DFT results

crystal; space group; system; method; remark; theoretical band gap [eV]; measured
SbAs; R3m; (11-20) surface, 8.1 Å film; AM05; doubtful: so small a gap may close between the k-points; 0.0; bulk SbAs (R3m): band gap = 0 eV (metallic, no gap)
VLuAs₂Cl₂; Pm; -; vdW-DF-C09; -; 0.6; -
carobbiite (KF); -; (001) surface plane, d_slab = 13.6 Å; PBE+D3(BJ); -; 5.2; bulk KF (Fm-3m): band gap = 10.8 eV
ZrGeSi₄N₈; C2/m; -; HSE06@PBE; -; 2.6; -
HfSeS; Cm; 2D sheet, layer number N = 1; HSE06@PBE; -; 1.8; -
BaClBr; P4/nmm; (100) surface, 12.3 Å film; PBE0@PBE; -; 6.7; -
CdPbSeTe; R3m; (11-20) surface plane, d_slab = 4.4 Å; HSE06@PBE; -; 2.7; -
Al₂Ga₃BAsSb₅; Cm; -; PBE+D3; doubtful: the gap is so narrow that the bands may be crossed or inverted; 0.1; -
ScBS₃; R-3c; -; DFT (PBE); -; 1.3; -
ordered AlAs₀.₅Sb₀.₅; R3m; (11-20) surface plane, d_slab = 18.7 Å; DFT-LDA; -; 0.5; -
AgLiCO₃; P2₁; -; GW (G0W0 from PBE); -; 3.8; -
MgLi₅; P-6m2; (11-20) surface plane, d_slab = 4.6 Å; DFT (PBEsol); -; 0.0; -
Ga₅Al₃In₂N₁₀; Pm; -; HSE06@PBE; -; 2.0; -
YSiGeTaO8; I-4; -; DFT-LDA; -; 3.5; -
YLa; P3m1; -; r2SCAN meta-GGA; -; 0.0; YLa (phase not stated): band gap = 0 eV (a metal, no gap)
Fe₂SbAsS₂; P-1; (010) surface plane, d_slab = 10.8 Å; DFT (PBE); doubtful; 0.0; -